DFT results

Task: estimate the PBEsol result for the magnesium mercury cobalt oxide MgHg2CoO4 (Cm).
Answer: magnetization M 0.00 μB per atom

Q: What does PBEsol give for Cs2NaCoF6 (Fm-3m) (-1.5% uniaxial strain along [111])?
A: The magnetization M is 0.40 μB per atom.

Task: estimate the PBEsol result for the strontium lead ruthenium oxide SrPbRu2O6 (I-42m).
Answer: magnetization M 0.30 μB per atom

Task: estimate the PBE+U result for CoO9Sb2Sr3 (Immm).
Answer: magnetization M 0.00 μB per atom

Task: estimate the rev-vdW-DF2 result for NiO3Sb (P4mm) (constrained to the SbMnO3 lattice).
Answer: magnetization M 0.00 μB per atom

Q: What does vdW-DF give for intermetallic Ru4CoPtNi2 (P4/mmm)?
A: The magnetization M is 0.28 μB per atom.

Q: What does LAK give for TiCo2Al2 (I4/mmm)?
A: The magnetization M is 0.69 μB per atom.

Task: estimate the PBE result for CoMo (Pm-3m).
Answer: magnetization M 1.07 μB per atom

Q: What does WC give for the zirconium iron aluminum antimonide Zr4Fe6AlSb (P-3m1) (ferromagnetic (0001) sheets with alternating magnetization)?
A: The magnetization M is 0.00 μB per atom.

Q: What does PBE give for Co2InNi (Cmmm) (on the lattice of Co2PdNi)?
A: The magnetization M is 0.70 μB per atom.

In experiments on Ni (Fm-3m), the saturation moment per atom is 0.616 μB.
Task: estimate the r²SCAN result for fcc nickel.
Answer: magnetization M 0.76 μB per atom

Q: What does r²SCAN give for the scandium iron germanide ScFeGe (P-62m)?
A: The magnetization M is 0.90 μB per atom.

Task: estimate the PBEsol result for MnAu (C2/m) (-0.5% biaxial strain in the (100) plane).
Answer: magnetization M 0.00 μB per atom

Task: estimate the HSE06 result for ClNV (Cmmm).
Answer: magnetization M 0.19 μB per atom

Q: What does LDA give for ordered Mn3Sn0.5Ge0.5 (P4/mmm) (+1% [100] uniaxial strain) (remark: not the ground state)?
A: The magnetization M is 1.82 μB per atom.

Task: estimate the PBEsol result for D03 Fe3Ga (Fm-3m) (at 5 GPa).
Answer: magnetization M 1.46 μB per atom

Q: What does r2SCAN+rVV10 give for intermetallic Li4CoAuIn2 (R3m)?
A: The magnetization M is 0.23 μB per atom.

Q: What does rev-vdW-DF2 give for ReNbTe4 (P3m1)?
A: The magnetization M is 0.14 μB per atom.

Task: estimate the HSE06 result for the strontium ruthenium niobium oxide Sr2RuNbO6 (P4/mmm).
Answer: magnetization M 0.12 μB per atom

Task: estimate the LDA result for KLaRu2O6 (I-42m).
Answer: magnetization M 0.26 μB per atom

Task: estimate the LDA result for ClINi (R3m).
Answer: magnetization M 0.58 μB per atom

Task: estimate the LDA result for intermetallic Mn2Fe3Ni7 (Fmmm) (+1% biaxial strain parallel to (001)).
Answer: magnetization M 1.39 μB per atom

Task: estimate the PBE+U result for LiPtNiF6 (P42nm).
Answer: magnetization M 0.11 μB per atom

Q: What does PBEsol give for intermetallic CoPtCu (P3m1)?
A: The magnetization M is 0.64 μB per atom.

Task: estimate the LAK result for intermetallic CoCu (P-6m2) (remark: doubtful).
Answer: magnetization M 0.87 μB per atom

Q: What does PBE+rVV10L give for intermetallic FeMn3Zn4 (P4/mmm) (ε_biax = +3% in the (001) plane, all other strains zero)?
A: The magnetization M is 1.39 μB per atom.

Q: What does PBE+U give for the lithium vanadium iron oxide Li3V4FeO12 (C2)?
A: The magnetization M is 0.15 μB per atom.

Q: What does r²SCAN give for La8Mn4O17 (C2)?
A: The magnetization M is 0.62 μB per atom.

Q: What does PBEsol give for L11 CuNi (at 1.5 GPa) (remark: doubtful)?
A: The magnetization M is 0.05 μB per atom.

Task: estimate the PBEsol result for the niobium titanium vanadium oxide Nb2TiVO8 (Cmm2).
Answer: magnetization M 0.24 μB per atom

Q: What does PBE give for intermetallic TaCo (Pm-3m) (remark: not the ground state)?
A: The magnetization M is 0.88 μB per atom.

Q: What does optB88-vdW give for rhombohedral divanadium trioxide (remark: not the ground state)?
A: The magnetization M is 0.00 μB per atom.